Computed values

| Compound | Symmetry | Case | Functional | Bulk modulus [GPa] | lab value |
|---|---|---|---|---|---|
| NbTaMo2 | Fm-3m | - | PBEsol | 242 | - |
| ordered Si0.5Ge0.5 | R-3m | - | PBEsol | 81 | - |
| AgCuAl2 | P-6m2 | - | PBEsol | 114 | - |
| rock-salt lead monoselenide | Fm-3m | at 8 GPa | PBEsol | 88 | PbSe (rock salt, Fm-3m): bulk modulus 47.9 GPa (298 K, high-pressure neutron powder diffraction) |
| MgZn2Se3 | I-4m2 | - | PET-OMat-S (machine-learned potential) | 52 | - |
| Ga4P3As | R3m | - | PBEsol | 81 | - |
| MgHg2S3 | I-4m2 | - | PET-OMAD-S (machine-learned potential) | 57 | - |
| Pb3STe2 | P-3m1 | - | PET-OMAD-S (machine-learned potential) | 45 | - |